DFT results

When Ga₃Al₃As₂PSb₃(10-10) in P31m, no. 157 (18.8 Å thick) is calculated with PBE+D3, the calculated band gap is 0.49 eV. We ran PBE on AgPb(110) in Pm-3m, no. 221 (10.4 Å thick) and found that its surface energy is 0.40 J/m2. When a sheet of SnSSe in P3m1 (2 layers) is calculated with PBE+D3(BJ), the calculated smallest direct gap is 1.233 eV. We ran SevenNet-0 (machine-learned potential) on ordered Sn₀.₂₅Ge₀.₇₅(11-20) in R3m, no. 160 (8.3 Å layer with hydrogen surface passivation) and found that its surface energy relative to the bulk and H2 molecules is 0.108 J/m². When YInN₂(110) in P4/mmm, no. 123 (9.5 Å thick) is calculated with PBEsol, the surface energy is 0.93 J/m2. We ran MACE-MPA-0 (machine-learned potential) on Hf₄TaVNb₂N₈ in Fmm2, no. 42 and found that its volume is 11.0 Å³/atom. When a neutral zirconium vacancy (VZr) in HfZrCN in Pmn2₁, no. 31 (32 atoms per supercell) is calculated with PBE, the density of states within about 0.4 eV of the Fermi level is 0.316 states/eV per atom. When Zn₄SSe₂Te(11-20) in P3m1, no. 156 (6.0 Å thick) is calculated with LDA, the calculated band gap is 2.38 eV. We ran GLLB-SC on ordered GaP₀.₅As₀.₅(11-20) in P3m1, no. 156 (7.8 Å thick) and found that its calculated smallest direct gap is 2.845 eV. Experiment gives GaP0.5As0.5 (alloy, F-43m) a smallest direct gap of 2.04 eV (polycrystal, 1e+17 carriers per cm³, 300 K, electroreflectance). We ran PBE on Si₆CSn₂Ge₃ in Cm, no. 8 (remark: doubtful: the cell and its end members may not have kept one structure) and found that its energy of mixing from Si6CSn5 and Si6CGe5 in the Cm structure is 48.51 meV/atom. When AuGa in Pnma, no. 62 is calculated with r²SCAN, the volume is 17.7 Å³/atom. Experimentally, it has a volume of 17.14 Å³/atom (diffraction). We ran PBEsol on GeSi5C5Sn in Cm and found that its density of states within about 0.4 eV of the Fermi level is 0.103 states/eV per atom. We ran LDA on HfO₂(100) in P4₂/nmc, no. 137 (3.6 Å thick) and found that its calculated band gap is 3.80 eV. In the lab, bulk HfO2 (phase not stated) shows a band gap of 6.0 eV. We ran PBE on a (001) film of SiO2 (about 9 Å thick, with S for the outermost O) and found that its electron affinity is 4.13 eV. When NiIrGeSi in Pmm2, no. 25 is calculated with r²SCAN (remark: doubtful: the cell and its end members may not have kept one structure), the energy of mixing from Ni2GeSi and Ir2GeSi in the Pmm2 structure is -34.73 meV/atom. We ran PBE on PtNiGe₂(010) in P2₁/m, no. 11 (7.2 Å thick) and found that its work function is 4.64 eV. We ran PBEsol on PtCu₆(100) in C2/m, no. 12 (8.6 Å thick) (remark: doubtful: it includes the strain energy of another functional's geometry) and found that its surface energy is 1.69 J/m2. When a nanosheet of WS₂ is calculated with r²SCAN, the ionization energy is 5.89 eV. When InGaTe2 in Pm is calculated with PBE+D3(BJ), the mean spacing of the layers is 8.470 Å. We ran HSE06@PBE on diamond cubic Si(001) (15.0 Å layer with hydrogen surface passivation) and found that its calculated band gap is 1.63 eV. As measured, bulk Si (diamond, Fd-3m) has a band gap of 1.17 eV. We ran LDA on ZrGeSi₄N₈ in Pm, no. 6 and found that its mean electron effective mass is 0.77 m_e. When Mg₂Ag₅(001) in C2/m, no. 12 (13.2 Å thick) is calculated with PBE, the work function is 4.06 eV. We ran PBE+D3(BJ) on K₂O in P-3, no. 147 (remark: doubtful: it includes the strain energy of another functional's geometry) and found that its formation energy is -1.11 eV/atom. When K2O (Fm-3m) is measured, the formation enthalpy is -361.5 kJ/mol (298 K). When CuSn3O4 in P4mm is calculated with rev-vdW-DF2, the lattice constant a is 3.847 Å and the lattice constant c is 9.012 Å.